monoclinic europium orthophosphate
functional: PBE0
a-axis length: 6.351 Å
length of lattice vector b: 6.895 Å
lattice constant c: 8.029 Å
lattice angle β: 126.04 deg
measured: b = 6.864 Å (powder X-ray diffraction, on the paper's own axes)

palladium thiophosphate (space group P-3m1), on the r2SCAN+rVV10 structure
functional: G0W0@HSE06
theoretical minimum direct band gap: 3.27 eV

green phase BaYb2CuO5
functional: r2SCAN+D3
magnetic moment per atom: 0.11 μB per atom

Co2VGa (space group Fm-3m)
functional: HSE06+D3
magnetic moment per atom: 0.50 μB per atom
measured: saturation moment per atom 0.49 μB

chalcopyrite cadmium tin diphosphide, on the r2SCAN+rVV10 structure
functional: r²SCAN
ε∞: 10.6
measured: electronic permittivity 10 (chalcopyrite)

cubic trivanadium silicide
functional: RPBE
formation energy: -0.45 eV atom⁻¹
measured: formation enthalpy -150.7 kJ/mol (cubic)

Ga1 S9 Sb1 Sm4 (space group Aea2)
functional: GGA-PBEsol
formation energy: -1.60 eV atom⁻¹

AgBiP2S6 (space group P-1)
functional: HSEsol
theoretical bandgap: 1.92 eV
measured: band gap 1.7 eV (powder, 295 K, diffuse reflectance)